DFT results

[HSE06 hybrid DFT] Ru2AlCu (R-3m), on the lattice of Ru2NiCu (remark: doubtful): density of states within about 0.2 eV of the Fermi level = 0.493 states/eV per atom
[HSE12s] rutile-type ruthenium dioxide: density of states within about 0.2 eV of the Fermi level = 0.148 states/eV per atom
[SG4] B1 hafnium nitride: density of states within about 0.2 eV of the Fermi level = 0.296 states/eV per atom, mean Fermi velocity = 11.06 10⁵ m/s, Drude plasma energy (mean over directions) = 9.358 eV, resistivity times mean free path, ρλ (mean over directions) = 6.500 10⁻¹⁶ Ω m²; vs measured: HfN (Fm-3m): plasma energy 8.01 eV (film, 295 K, Drude-Lorentz fit to published optical spectra)
[r2SCAN meta-GGA] Hf2TaC3 (P-3m1, No. 164): density of states within about 0.2 eV of the Fermi level = 0.211 states/eV per atom, shear modulus (Hill average) = 219.0 GPa, Young's modulus (Hill average) = 522.1 GPa, elastic constant C11 = 568.0 GPa, elastic constant C12 = 134.7 GPa, elastic constant C13 = 144.4 GPa
[r2SCAN meta-GGA] Ti2PtAl3 (R-3m): density of states within about 0.2 eV of the Fermi level = 0.842 states/eV per atom
[BEEF-vdW] FeNi7 (Fm-3m): density of states within about 0.2 eV of the Fermi level = 1.268 states/eV per atom, spin polarisation near the Fermi level = -76.79 %, largest spin moment on one atom = 2.886 μB
[r2SCAN meta-GGA] IrAl7 (Cmmm): density of states within about 0.2 eV of the Fermi level = 0.311 states/eV per atom
[r2SCAN meta-GGA] BP (boron phosphide) (P63/mmc, No. 194): density of states within about 0.2 eV of the Fermi level = 0.254 states/eV per atom, mean Fermi velocity = 11.20 10⁵ m/s, energy relative to the zinc blende structure = 1347 meV/atom
[LAK] ZrRuNiSi2 (I-4m2, No. 119): density of states within about 0.2 eV of the Fermi level = 0.434 states/eV per atom
[MS-PBEl] Ba2AgMg (Amm2, No. 38): density of states within about 0.2 eV of the Fermi level = 0.789 states/eV per atom, mean Fermi velocity = 3.466 10⁵ m/s
[BLYP] Ni2AuSn2 (P3m1, No. 156), at 12 GPa: density of states within about 0.2 eV of the Fermi level = 0.420 states/eV per atom
[DFT (PBEsol)] D022 TaNi3 (I4/mmm, No. 139), biaxially strained by +2.4% in the (100) plane, cell otherwise fixed: density of states within about 0.2 eV of the Fermi level = 0.394 states/eV per atom, mean Fermi velocity = 4.215 10⁵ m/s, energy relative to the unstrained cell = 21.38 meV/atom, mean in-plane stress, positive in tension = 11.29 GPa
[r2SCAN meta-GGA] AlSnSbTe4 (R3m): density of states within about 0.2 eV of the Fermi level = 0.080 states/eV per atom
[rev-vdW-DF2] Zn5AuCu2 (I4/mmm, No. 139), lattice fixed to that of Pd5AuCu2: density of states within about 0.2 eV of the Fermi level = 0.258 states/eV per atom
[r2SCAN meta-GGA] AuNiP (P4/nmm, No. 129): density of states within about 0.2 eV of the Fermi level = 0.704 states/eV per atom, Drude plasma energy (mean over directions) = 5.663 eV, Drude plasma energy (in the basal plane) = 5.907 eV, Drude plasma energy (along c) = 5.140 eV, resistivity times mean free path, ρλ (mean over directions) = 8.501 10⁻¹⁶ Ω m², resistivity times mean free path, ρλ (in the basal plane) = 8.240 10⁻¹⁶ Ω m²
[HSE06 hybrid DFT] SrRhGe3 (I4mm, No. 107), at 7.5 GPa: density of states within about 0.2 eV of the Fermi level = 0.264 states/eV per atom
[rVV10] Zr6IrPd (I4/mmm, No. 139): density of states within about 0.2 eV of the Fermi level = 0.958 states/eV per atom
[r2SCAN meta-GGA] KSrMg4 (F-43m) (remark: doubtful): density of states within about 0.2 eV of the Fermi level = 0.720 states/eV per atom
[rev-vdW-DF2] IrIn2 (P-62m, No. 189): density of states within about 0.2 eV of the Fermi level = 0.388 states/eV per atom
[HSE06 hybrid DFT] Cu5Sn (R32): density of states within about 0.2 eV of the Fermi level = 0.217 states/eV per atom
[SCAN] YScPd2 (Fm-3m, No. 225), lattice fixed to that of YScCu2: density of states within about 0.2 eV of the Fermi level = 0.557 states/eV per atom, mean Fermi velocity = 7.126 10⁵ m/s
[HSE06 hybrid DFT] TaAs2 (tantalum diarsenide) (P6422, No. 181) (remark: doubtful): density of states within about 0.2 eV of the Fermi level = 0.395 states/eV per atom
[HSE06 hybrid DFT] Mg6PtAg (I4/mmm, No. 139): density of states within about 0.2 eV of the Fermi level = 0.245 states/eV per atom
[LDA+SOC] hexagonal Sb2Te (P-3m1, No. 164), +0.75% biaxial strain parallel to (10-10): density of states within about 0.2 eV of the Fermi level = 0.077 states/eV per atom
[DFT (PBEsol)] VCo3Se4 (P-43m, No. 215): density of states within about 0.2 eV of the Fermi level = 0.631 states/eV per atom, shear modulus (Hill average) = 20.01 GPa, Young's modulus (Hill average) = 54.14 GPa, elastic constant C11 = 101.8 GPa, elastic constant C12 = 41.21 GPa, elastic constant C44 = 15.06 GPa
[r2SCAN-L] CoPt2 (Immm, No. 71), lattice fixed to that of RhPt2: density of states within about 0.2 eV of the Fermi level = 0.903 states/eV per atom, mean Fermi velocity = 3.683 10⁵ m/s, spin polarisation near the Fermi level = -41.57 %, largest spin moment on one atom = 2.085 μB
[MS-PBEl] MgZr3 (P-6m2, No. 187): density of states within about 0.2 eV of the Fermi level = 0.880 states/eV per atom, mean Fermi velocity = 3.239 10⁵ m/s
[vdW-DF3-opt1] Pb2MgSn2S5 (R-3m, No. 166): density of states within about 0.2 eV of the Fermi level = 0.019 states/eV per atom
[r2SCAN meta-GGA] rock-salt gallium telluride (Fm-3m, No. 225): density of states within about 0.2 eV of the Fermi level = 0.392 states/eV per atom, mean Fermi velocity = 11.49 10⁵ m/s
[DFT-LDA] MgIn3O (Pm-3m): density of states within about 0.2 eV of the Fermi level = 0.453 states/eV per atom, elastic constant C11 = 49.76 GPa, elastic constant C12 = 59.80 GPa, elastic constant C44 = -9.80 GPa
[DFT (PBEsol)] Sr2TiNbO6 (I4/m, No. 87), under uniaxial strain of +1% in the [110] direction: density of states within about 0.2 eV of the Fermi level = 0.212 states/eV per atom, energy relative to the unstrained cell = 1.081 meV/atom, uniaxial stress, positive in tension = 2.785 GPa
[DFT (PBEsol)] Bi3GaO (Pm-3m, No. 221): density of states within about 0.2 eV of the Fermi level = 0.851 states/eV per atom